Simulation summary

We ran hybrid DFT (HSE06) on AgGaSe2 [P-4m2, no. 115] and found that its calculated band gap is 0.95 eV. Experimentally, AgGaSe2 (I-42d) has a band gap of 1.7 eV (optical absorption edge).

We ran BEEF-vdW on In4CN2O [I-42m] and found that its volume is 16.8 Å³ per atom.

When CsYSeTe [R3m, no. 160] is calculated with DFT (PBEsol) (remark: without LO-TO splitting), the highest zone-center phonon is 191 cm⁻¹.

When AlNbO4 [P2/c] (+2% biaxial strain in the (100) plane) is calculated with DFT (r2SCAN) (remark: without LO-TO splitting), the highest zone-center phonon is 837 cm⁻¹.

We ran DD-r²SCANH on Cd3HgS2Se2 [R3m, no. 160] and found that its calculated smallest direct gap is 1.196 eV.

When Ga2AlPSb2 [Imm2] is calculated with DFT (r2SCAN), the volume is 25.8 Å³ per atom.

When Sr2SI2 [R-3m, no. 166] is calculated with vdW-DF3-opt2, the elastic constant C33 is 27.00 GPa, the elastic constant C44 is 8.31 GPa and the Poisson's ratio (Hill average) is 0.259.

When W2TaMo3 [P2/m, no. 10] is calculated with SevenNet-0 (machine-learned potential), the shear modulus (Hill average) is 36.31 GPa, the Young's modulus (Hill average) is 104.0 GPa, the Poisson's ratio (Hill average) is 0.433, the longitudinal speed of sound in a polycrystal is 4.660 km/s, the transverse speed of sound in a polycrystal is 1.604 km/s and the elastic Debye temperature is 213.7 K.

When In2GaAs2Sb [P3m1, no. 156] (+0.8% uniaxial strain along [0001]) is calculated with TM (remark: doubtful: the cell isn't fully relaxed), the volume is 28.3 Å³ per atom.

We ran hybrid DFT (HSE06) on tetragonal Fe2B and found that its formation energy is -0.16 eV per atom. In the lab, Fe2B (I4/mcm) shows a formation enthalpy of -17 kcal/mol (298 K).

When SrCaAu2P2 [P-3m1, no. 164] (on the lattice of SrCaAg2P2) is calculated with TASK, the calculated band gap is 0.00 eV.

We ran hybrid DFT (HSE06) on Sr3BrCl5 [Amm2, no. 38] and found that its calculated smallest direct gap is 6.268 eV.